Simulation summary

compound	space group	functional	average volume per atom [Å³ per atom]	measured
27R-SiC	R3m	CHGNet 0.3.0 (machine-learned potential)	10	volume = 10.34 Å³/atom (27-layer polytype, diffraction)